chalcopyrite CuInS2 [I-42d], +3% biaxial strain in the (001) plane, other dimensions held
functional: PET-MAD-S 1.6 (machine-learned potential)
remark: without LO-TO splitting
highest zone-center phonon frequency: 290 cm⁻¹
lab value: unstrained CuInS2 (I-42d): highest zone-centre phonon 328 cm⁻¹ (infrared spectroscopy)

delafossite copper aluminum oxide [R-3m], [11-20] axis strained uniaxially by +1.6%
functional: DFT-PBEsol
lowest optical phonon at the zone centre (negative if imaginary): 154.7 cm⁻¹
mean electronic relative permittivity: 5.694
long-wavelength refractive index (mean over directions): 2.386
lab value: unstrained CuAlO2 (R-3m): electronic permittivity 3.6 (single crystal, along c, refractive index from interference fringes)

intermetallic Co2NiSn4 [R-3m], with the lattice vectors of Co2AgSn4
functional: DFT-r2SCAN
density of states within about 0.2 eV of the Fermi level: 0.673 states/eV per atom

titanium tantalum tungsten nitride TiTa2W3N6 [P3m1]
functional: PET-OMat-S (machine-learned potential)
lowest optical phonon at the zone centre (negative if imaginary): 50.40 cm⁻¹

SrN2 [C2/c]
functional: PET-MAD-S 1.6 (machine-learned potential)
volume: 15.4 Å³ per atom

GeGaSbSe [P3m1]
functional: SevenNet-0+D3(BJ) (machine-learned potential)
bulk modulus: 46 GPa

ZnAg2SiS2Te2 [C2]
functional: DFT-HSE06
mean distance from Te to its 4 nearest neighbours: 2.697 Å

CaB2ZrS3O3 [P1]
functional: r²SCAN+D3(BJ)
remark: doubtful: it includes the strain energy of another functional's geometry
formation energy: -2.22 eV per atom

RbCsIBr [Imm2]
functional: DFT-r2SCAN
hole mass (harmonic mean over directions): 1.453 m_e
highest zone-centre vibration of the computed cell: 88.37 cm⁻¹
energy of mixing from CsRbBr2 and CsRbI2 in the P-6m2 structure: 9.387 meV/atom

cesium potassium aluminum chloride Cs2KAlCl6 [Fm-3m], with the lattice vectors of Cs2KScCl6
functional: r²SCAN0
computed smallest direct gap: 6.998 eV

TlAgGeF6 [P312], -1.5% (0001) biaxial strain
functional: DFT-r2SCAN
lowest optical phonon at the zone centre (negative if imaginary): -38.49 cm⁻¹
mean electronic relative permittivity: 2.350
long-wavelength refractive index (mean over directions): 1.533
birefringence (extraordinary less ordinary index): -0.018

intermetallic ScZnIn [F-43m]
functional: DFT-PBEsol
lowest optical phonon at the zone centre (negative if imaginary): 168.3 cm⁻¹